Simulation summary

r²SCAN shifted to the HSE06 gap gives NaPr(SeO4)2 (P-1) a static refractive index n(0) of 1.73, a high-frequency dielectric constant of 2.99, a n(589 nm) of 1.75, a long-wavelength birefringence of 0.057, a Δn(589 nm) of 0.059 and an Abbe's number of 53. r²SCAN shifted to the HSE06 gap predicts that Nb₃Ni₅Sb₅ (C2) has a static refractive index n(0) of 4.42, a high-frequency dielectric constant of 19.5, a n(589 nm) of 4.65, a long-wavelength birefringence of 0.058, a Δn(589 nm) of 0.275 and an E_onset (direct absorption, α = 1/μm) of 1.18 eV. r²SCAN+rVV10 shifted to the HSE06 gap gives NaAg₂YCl₆ (R3) a static refractive index n(0) of 1.81, a high-frequency dielectric constant of 3.27, a n(589 nm) of 1.84, a long-wavelength birefringence of 0.011, a Δn(589 nm) of 0.011 and an Abbe's number of 35. r²SCAN shifted to the HSE06 gap gives Ca4Al6O12Te (I-43m) a static refractive index n(0) of 1.71, a high-frequency dielectric constant of 2.91, a n(589 nm) of 1.75, an Abbe's number of 26, an E_onset (direct absorption, α = 1/μm) of 4.21 eV and a theoretical energy difference ΔE (absorption onset minus band gap) of 0.03 eV. r²SCAN+rVV10 shifted to the HSE06 gap predicts that K5AgBi2 (R-3m) has a static refractive index n(0) of 2.77, a high-frequency dielectric constant of 7.67, a n(589 nm) of 3.60, a long-wavelength birefringence of 0.602, a Δn(589 nm) of 2.038 and an E_onset (direct absorption, α = 1/μm) of 1.24 eV. r²SCAN shifted to the HSE06 gap gives BaBiAlO4 (P21/m) a static refractive index n(0) of 1.90, a high-frequency dielectric constant of 3.61, a n(589 nm) of 1.95, a long-wavelength birefringence of 0.047, a Δn(589 nm) of 0.053 and an Abbe's number of 27. r²SCAN+rVV10 shifted to the HSE06 gap gives PbSn₂Se₂S (Fmm2) a static refractive index n(0) of 6.14, a high-frequency dielectric constant of 37.7, a n(589 nm) of 5.02, a long-wavelength birefringence of 0.331, a Δn(589 nm) of 0.633 and an E_onset (direct absorption, α = 1/μm) of 0.29 eV. r²SCAN+rVV10 shifted to the HSE06 gap predicts that Rb3InBi2 (Ibam) has a static refractive index n(0) of 3.03, a high-frequency dielectric constant of 9.21, a n(589 nm) of 3.14, a long-wavelength birefringence of 0.183, a Δn(589 nm) of 0.686 and an E_onset (direct absorption, α = 1/μm) of 0.79 eV. r²SCAN+U+rVV10 shifted to the HSE06 gap gives Ra₂VCl₆ (P2₁/c) a static refractive index n(0) of 1.85, a high-frequency dielectric constant of 3.42, a n(589 nm) of 1.88, a long-wavelength birefringence of 0.003, a Δn(589 nm) of 0.003 and an Abbe's number of 42. r²SCAN shifted to the HSE06 gap predicts that orthorhombic yttrium fluoride (Pnma) has a static refractive index n(0) of 1.56, a high-frequency dielectric constant of 2.45, a n(589 nm) of 1.57, a long-wavelength birefringence of 0.036, a Δn(589 nm) of 0.036 and an Abbe's number of 100. In experiments on it, the refractive index is 1.46 (at 2500 nm) and the electronic permittivity is 2.397 (along b, 295 K, polarized infrared reflectance). r²SCAN+rVV10 shifted to the HSE06 gap predicts that RbPrHgTe₃ (Cmcm) has a static refractive index n(0) of 2.73, a high-frequency dielectric constant of 7.45, a n(589 nm) of 3.25, a long-wavelength birefringence of 0.189, a Δn(589 nm) of 0.395 and an E_onset (direct absorption, α = 1/μm) of 1.82 eV. r²SCAN shifted to the HSE06 gap predicts that KFeAlH₆ (P312) has a static refractive index n(0) of 1.85, a high-frequency dielectric constant of 3.43, a n(589 nm) of 1.90, a long-wavelength birefringence of 0.147, a Δn(589 nm) of 0.172 and an Abbe's number of 25.